{"formula": "ZrAl2SrO6", "sg": "R32", "xc": "optB88-vdW", "mean atomic volume [Å³/atom]": 10.5}
{"formula": "Hg2AsI", "sg": "R3m", "case": "-0.8% isotropic strain within the (0001) plane", "xc": "DFT (PBE)", "mean atomic volume [Å³/atom]": 36.5}
{"formula": "MoVSe4", "sg": "P-6m2", "case": "under an applied pressure of 6 GPa", "xc": "rev-vdW-DF2", "mean atomic volume [Å³/atom]": 18.3}
{"formula": "α-trilithium nitride", "xc": "PET-OMat-S (machine-learned potential)", "mean atomic volume [Å³/atom]": 11.1, "expt.": "volume = 11.36 Å³/atom (diffraction)"}
{"formula": "CdHgC2S6", "sg": "R-3", "xc": "r2SCAN meta-GGA", "mean atomic volume [Å³/atom]": 20.5}
{"formula": "10H-carborundum", "sg": "P3m1", "case": "under an applied pressure of 15 GPa", "xc": "DFT (PBE)", "mean atomic volume [Å³/atom]": 9.9, "expt.": "SiC (P3m1) at ambient pressure: volume = 10.34 Å³/atom (diffraction)"}
{"formula": "Ge2Si5C5", "sg": "P3m1", "case": "under an applied pressure of 2 GPa", "xc": "rev-vdW-DF2", "mean atomic volume [Å³/atom]": 12.3}
{"formula": "BiTi2LaO6", "sg": "R32", "xc": "WC", "mean atomic volume [Å³/atom]": 12.0}